DFT results

1. B5GaN6 (space group P-62m, hexagonal): GFN1-xTB (tight binding) (remark: doubtful: it relaxed to a cell whose proportions differ from the given one's by over 8%; without LO-TO splitting) highest phonon wavenumber at q = 0 (without LO–TO splitting) 1298 cm⁻¹
2. ordered Mg0.5Zn0.5O (space group Cm, monoclinic): PW91 conduction-band effective mass 0.26 m₀
3. CsCl-type CoFe: PET-OMat-S (machine-learned potential) volume 11 Å³/atom; vs expt.: volume = 11.66 Å³/atom (diffraction)
4. stage-2 lithiated graphite (C12Li), [1-100] axis strained uniaxially by +2.4%: GFN1-xTB (tight binding) density of states within about 0.4 eV of the Fermi energy 0.114 states/eV per atom, E_strain 13.86 meV atom⁻¹, uniaxial tensile stress (negative in compression) 21.37 GPa
5. Hf8N5 (space group P-4m2, tetragonal): PET-OMat-S (machine-learned potential) bulk modulus K 196 GPa
6. N8PbSi5 (space group F-43m, cubic): HSE06@PBE calculated direct band gap 3.678 eV
7. CsCl-type LaZn: r²SCAN density ρ 6.408 g/cc, avg. NN distance rNN 3.252 Å, a-axis lattice constant 3.755 Å, mean Zn-site bond distance (CN = 8) 3.252 Å; vs expt.: a = 3.75 Å (B2 (CsCl type))
8. BiSb3Se6 (space group R3m, rhombohedral): LDA formation energy -0.3 eV/atom